Calculated properties

HISS gives a neutral zinc vacancy in SnZnMnSe4 (Imma) (supercell of 28 atoms) a net magnetic moment of the simulation cell (spin only) of 18 μB and a largest local spin magnetic moment μ_spin of 4.552 μB. HSE06 predicts that the (110) surface of Mn2Ag2AsS6 (C2/m) (10.1 Å film) (remark: not the ground state) has a magnetic moment of 0.64 μB per atom. r2SCAN gives SnNi4U (F-43m) a N(E) within ~0.4 eV of EF of 1.071 states/eV per atom, a spin polarisation in the vicinity of the Fermi level of 39.58 % and a largest local spin magnetic moment μ_spin of 1.441 μB. HSE06 gives an Au2Sb(11-20) slab (P63/mmc) (6.2 Å thick film) (remark: doubtful: it includes the strain energy of another functional's geometry) a surface energy σ of 0.72 J m⁻². HSE06 predicts that a neutral Cd vacancy (site 2 of 4) in Cd2ZnSSe2 (Pm) (48-atom cell) (remark: doubtful: the k-mesh, or the interpolation on it, may be too coarse) has a computed maximum bandgap in the neighbourhood of the Fermi energy of 1.331 eV, a net magnetic moment of the simulation cell (spin only) of 2 μB and a largest local spin magnetic moment μ_spin of 0.299 μB. HSE06 predicts that Nb substituting for Ta in CuTa2O6 (Imm2) (1 in 8) has an energy of substitution of 0.70 eV. optB88-vdW predicts that a cobalt-on-hafnium substitution (6-fold site) in Hf3Ge2 (P4/mbm) (x_Co = 16.7%) has a N(E) within ~0.4 eV of EF of 0.642 states/eV per atom. PBEsol gives the (100) surface of Zr2Zn3 (P4/mbm) (12.9 Å film) a N(E) within ~0.2 eV of EF of 0.650 states/eV per atom. r2SCAN predicts that a silver-on-indium substitution in InCu3Au (C2/c) (1/6 substitution) has a N(E) within ~0.4 eV of EF of 0.278 states/eV per atom. HSE06 predicts that a selenium-on-tellurium substitution in α-molybdenum(IV) telluride (x_Se = 2.78%) has a computed maximum bandgap in the neighbourhood of the Fermi energy of 1.196 eV and a computed energy separation between the highest filled and lowest empty states of 1.196 eV. Measurements on undoped MoTe2 (2H hexagonal, P63/mmc) find a band gap of 0.83 eV. BEEF-vdW gives a neutral La interstitial in La2RhBi4 (P-4m2) (28-atom cell, from the pure elements) (remark: doubtful: it includes the strain energy of another functional's geometry) an E_f of -0.39 eV. r2SCAN gives GaAlSc8Y2N12 (Cm) an average volume per atom of 11.5 Å3/atom.